Simulation summary

Crystal	Space group	Functional	Result	measured
Mn2SeS	P-6m2	r2SCAN	mean atomic volume 18.4 Å³ per atom	-
cupric molybdate	Cmcm	r2SCAN	mean atomic volume 12.8 Å³ per atom	CuMoO4 (P-1): volume 12.68 Å³/atom (diffraction)
zinc gallium sulfide	Imma	r2SCAN	modulus of elasticity in shear 41 GPa; E 106 GPa	-
As2TeS2	P-1	r2SCAN+rVV10	calculated E_gap 0.97 eV	-
SrScRhS4	P2_1/m	r2SCAN	E_form -1.67 eV per atom	-
Pd7In5	C2/m	r2SCAN	incompressibility 136 GPa	-
barium cuprate	I4_1/amd	r2SCAN+U	calculated E_gap 1.64 eV	-
MgMn2C	P6_3/mmc	r2SCAN	net magnetic moment μ 0.00 μB per atom	-